| Formula | Symmetry | System | Theory | Remark | Result | expt. |
|---|---|---|---|---|---|---|
| H2N–Si(NH)–Si–PH2 dimers at −1.9% strain | - | - | Quantum ESPRESSO (PBE, equivalent core) | - | right-atom Si 2p core level shift 0.27 eV | - |
| Rh6SiAsP | P3m1 | - | r2SCAN | - | E_f -0.71 eV atom⁻¹ | - |
| TmPaO4 | P4/mmm | - | r2SCAN | 4f levels left out | theoretical direct gap Eg^dir 3.13 eV | - |
| MoS2 containing 10^20.7 Nb atoms/cm³, grown at 1100 °C and anion richness 0.7 (0 = anion-poor, 1 = anion-rich) | - | - | HSE06 defect energies with mass action | - | log₁₀ of the hole density in cm⁻³ 20.70; log₁₀ solid solubility (cm⁻³) 20.58; μ − μ_sat 0.0890 eV | - |
| Pt2GeTe | P3m1 | - | r2SCAN | - | calculated density 11.61 g/cc; energy above the lowest-energy combination of other phases 190 meV/atom; cohesion energy 4.64 eV atom⁻¹; N(EF) 0.45 per eV per atom | - |
| Mg2Rh2Al | Immm | - | r2SCAN | - | calculated density 5.66 g/cc; energy above the lowest-energy combination of other phases 155 meV/atom; cohesion energy 4.17 eV atom⁻¹; N(EF) 0.28 per eV per atom | - |
| Si: silicon with 1 C and 2 In added, and 2 Si removed, structure 4bcfcd | - | - | Our DFT code (PBEsol) | - | total energy change from the initial state -1.23 eV | - |
| Lu5ScGa10O24 | I-4c2 | - | r2SCAN | - | volume 11.2 Å^3/atom | - |
| Li2CaO2 | P-3m1 | - | DD-r2SCANH | - | DD-r²SCANH direct–fundamental gap difference Eg,dir − Eg 0.44 eV | - |
| ZrSiTe | P4/nmm | - | PBE | - | net magnetic moment μ 0.00 Bohr magnetons per atom | - |
| SrS2 | I4/mcm | - | an estimate of Eu²⁺'s light (r2SCAN+U ΔSCF and a learned potential's force constants, scaled to measurement) | - | estimated photon energy of the 5d–4f luminescence of divalent europium 2.12 eV | - |
| NaCeNTe | P4/nmm | (001) surface | r2SCAN+rVV10 | - | ionization potential (IP) 2.31 eV | - |
| GaSe containing 10^17.6 Zn atoms/cm³, grown at 350 °C and anion richness 0.75 (0 = anion-poor, 1 = anion-rich) | - | - | VASP (PBEsol with hybrid band edges) | in holes, at the solubility limit | log10 of the maximum achievable doping in cm⁻³ 14.76 | - |
| In2Ge2O7 | Fd-3m | - | r2SCAN | - | volume 10.5 Å^3/atom | In2Ge2O7 (C2/m): volume 12.54 Å³/atom (diffraction) |
| (112) AcPtSn surface | I4_1md | - | r2SCAN+rVV10 | - | surface energy per unit area 0.99 J/m^2 | - |
| InP: the InP(110) surface with 2 O and 4 H added, and 1 P removed, structure 96f655 | - | - | r2SCAN | - | total energy change from the initial state -0.54 eV | - |
| Nb5As4 | I4/m | - | PBE | - | volume 18.9 Å^3/atom | - |
| PTeI | P63mc | - | vdW-DF3-opt2 | - | volume 29.3 Å^3/atom | - |
| LiCuNb2S4 | R-3m | (0001) surface | r2SCAN | - | surface energy per unit area 0.62 J/m^2 | - |
| Zr2Si2AsTe | P4/nmm | - | r2SCAN | - | volume 20.6 Å^3/atom | - |
| Mg3Pd2Au2 | I4/mmm | (001) surface | r2SCAN | - | surface energy per unit area 1.08 J/m^2 | - |
| Th2Ni4Cu4P | Amm2 | - | r2SCAN | - | net magnetic moment μ 0.00 Bohr magnetons per atom | - |
| TiGeSe | P4/nmm | compare: mixture | RPBE | - | volume calculated with the RPBE functional 17.77 Å^3/atom; RPBE enthalpy of formation ΔHf at 0 K -0.689 eV atom⁻¹ | - |
| ZrSnS4 | P2/m | - | HSE06+D3 | - | theoretical direct gap Eg^dir 1.37 eV; calculated density 4.31 g/cc; energy above the lowest-energy combination of other phases 74 meV/atom | - |
| Na2Ca3S4 | R-3m | - | r2SCAN | - | net magnetic moment μ 0.00 Bohr magnetons per atom | - |
| Li2EuS2 | P-3m1 | - | r2SCAN | - | E_f -1.86 eV atom⁻¹ | - |
| SmRh | Pm-3m | no spin | PBE | - | calculated density 9.80 g/cc; N(EF) 0.63 per eV per atom | - |
| CsOH | Pnma | - | r2SCAN | - | ε_STH − ε_VBM 3.07 eV; energy gain upon hole self-trapping 1.08 eV | - |
| SnS grown in a hydrogen ambient (10^−2 bar, 300 °C, anion share 1) with Tl at a doping level of 10^18.5 cm⁻³ and given a post-growth anneal at 250 °C | - | - | Our DFT code (r2SCAN) | hydrogen from H2 or its compound with the anion, whichever gives it the lower chemical potential; in holes, at the solubility limit | log10 of the maximum achievable doping in cm⁻³ 19.92 | - |
| BaGeTeO6 | P312 | - | r2SCAN+rVV10 | - | volume 14.5 Å^3/atom | - |
| WSe2 containing 10^17.5 As atoms/cm³, grown at 1025 °C and anion richness 0.5 (0 = anion-poor, 1 = anion-rich) | - | - | VASP (PBEsol) | - | log₁₀ of the hole density in cm⁻³ 17.37; acceptor energy level 0.0789 eV; μ − μ_sat -0.556 eV | - |
| ThPtAu2 | Pmmn | - | r2SCAN | - | volume 20.6 Å^3/atom | - |